Simulation summary

At the DFT-PBEsol level, Pb2Sn2S3Te [Pmm2] (-1.2% uniaxial strain along [100]) shows a volume of 26.7 Å³ per atom. According to DFT-PBEsol, Zn2TlAlCl4 [Cm] has a volume of 25.9 Å³ per atom. At the DFT-HSE06 level, IrGa [P21/c] shows a volume of 14.1 Å³ per atom. As measured, IrGa (Pm-3m) has a volume of 13.55 Å³/atom (diffraction). According to DFT-r2SCAN, NaLa2TlS4 [P2/m] has a volume of 27.8 Å³ per atom.